Simulation summary

| compound | space group | case | experimental value | method | average volume per atom [Å³/atom] |
|---|---|---|---|---|---|
| K2ReCl6 | P4/mnc | - | K2ReCl6 (Fm-3m): volume 26.64 Å³/atom (diffraction) | r2SCAN+rVV10 | 25.6 |
| Cs3GdS6 | R32 | - | - | PBE | 40.9 |
| CsBa2Ta3O10 | P4/mmm | - | - | HSE06 | 15.7 |
| tetragonal LaIrAl₄Si₂ (lanthanum iridium aluminum silicide) | P4/mmm, #123 | - | - | r2SCAN | 18.3 |
| tetragonal AgAlTe₂ (silver aluminum telluride) | I4̄2d, #122 | - | volume 29.31 Å³/atom (diffraction) | r2SCAN | 30.7 |
| CoO2H | Pnnm | - | CoO2H (P63/mmc): volume 7.77 Å³/atom (diffraction) | PBEsol | 6.7 |
| NaBeP | P4/nmm | - | - | r2SCAN | 15.7 |
| tetragonal TiCl₄ (titanium chloride) | I4̄2m, #121 | NSP calculation | TiCl4 (P21/c): volume 29.62 Å³/atom (150 K, diffraction) | PBE | 42.3 |
| TiTe2 | P42/mnm | - | TiTe2 (P-3m1): volume 26.76 Å³/atom (diffraction) | r2SCAN | 28.7 |
| Ca2FeNbO6 | R3 | - | - | PBE+U | 12.3 |
| Rb3Mo7S14F3 | P-1 | - | - | r2SCAN+rVV10 | 20.8 |
| monoclinic KNaFe₂O₄ (potassium sodium iron oxide) | P2₁, #4 | - | - | PBE | 15.0 |